According to LAK, hexagonal LaIr3GeSi (space group #191) ((0001) in-plane biaxial strain of -4.5%) has a density of electronic states g(E) within roughly 0.4 eV on either side of the Fermi level of 0.320 states/eV per atom. According to PBE+D3(BJ), zinc-blende SiC (uniaxially strained by -1.5% along [001]) (remark: doubtful: the result may have an error that comes from the set-up or the analysis) has an electron band mass of 0.30 m₀. In the lab, unstrained SiC (cubic, F-43m) shows an electron mass of 0.345 m_e (average mass at X valley). According to optB86b-vdW, cubic TaC has a density of electronic states g(E) within roughly 0.2 eV on either side of the Fermi level of 0.320 states/eV per atom, an avg. Fermi velocity v_F of 9.431 10⁵ m/s, a Voigt–Reuss–Hill shear modulus of 222.9 GPa, a Hill Young's modulus E_H of 547.4 GPa, a C11 of 748.5 GPa and a C12 of 128.2 GPa. In experiments on it, the shear modulus is 216 GPa (room-temperature experiment of Brown et al. 1966), the Young's modulus is 560 GPa, the C11 is 595 GPa (B1, single crystal, ultrasonics) and the C12 is 150 GPa (B1, single crystal, neutron data). According to PBEsol, tetragonal LaSc2S4Br (space group #123) has an average volume per atom of 28.6 Å3/atom. At the WC level, orthorhombic TaTiO4 (space group #65) ((100) in-plane biaxial strain of +1.5%) shows a net magnetic moment μ of 0.12 Bohr magnetons per atom. According to PBEsol+D3(BJ), NaInCl4 (space group R-3m) has an enthalpy of formation of -1.35 eV/atom. At the HSE06 level, hexagonal Y2LuScO6 (space group #187) shows a calculated band-gap energy of 4.88 eV. At the LDA level, monoclinic MgZn2S3 (space group #9) (under +5.4% shear between [001] and [010]) shows a hole conductivity effective mass (directional harmonic mean) of 0.460 m₀, an energy difference ΔE with respect to the unstrained lattice of 6.078 meV per atom and a shear stress component of 1.830 GPa. According to PBE, tetragonal Sr2ZrRuO6 (space group #87) ((100) in-plane biaxial strain of -2.4%) has a density of electronic states g(E) within roughly 0.2 eV on either side of the Fermi level of 0.262 states/eV per atom, a spin polarization near the Fermi level of -98.01 %, a highest spin moment of any atom of 1.060 μ_B, an energy difference ΔE with respect to the unstrained lattice of 15.24 meV per atom and a mean biaxial stress (tension positive) of -7.869 GPa. According to HSE06, orthorhombic HgZn4Se4Te (space group #44) ((001) in-plane biaxial strain of +1.2%) has a calculated band-gap energy of 1.32 eV. According to PBEsol, orthorhombic CrFe2 (space group #69) ((001) in-plane biaxial strain of +0.5%) has an average volume per atom of 10.9 Å3/atom. At the LDA level, cubic BaSr3F8 (space group #221) shows an electron band mass of 0.51 m₀. At the PBE level, hexagonal TaPdGe (space group #189) shows a density of 12.37 g/cm^3, a mean nearest-neighbour (NN) spacing of 2.571 angstrom, a cell parameter a of 6.581 angstrom, a lattice constant c of 3.864 angstrom and a mean bond length between the Ta site and its 11 nearest neighbours of 2.896 angstrom. At the PBE level, monoclinic MgCd2ZnO4 (space group #6) shows a cell parameter a of 5.396 angstrom, a length of lattice vector b of 3.444 angstrom, a lattice constant c of 6.179 angstrom, a density of 5.473 g/cm^3, a mean nearest-neighbour (NN) spacing of 2.046 angstrom and a β angle of the conventional unit cell of 90.05 deg. At the rev-vdW-DF2 level, monoclinic WMoN3F3 (space group #8) shows a density of electronic states g(E) within roughly 0.2 eV on either side of the Fermi level of 0.395 states/eV per atom. According to PBEsol, monoclinic Y3Sc2InN6 (space group #6) (under +1.8% shear between [100] and [010]) has a calculated direct band gap of 0.480 eV.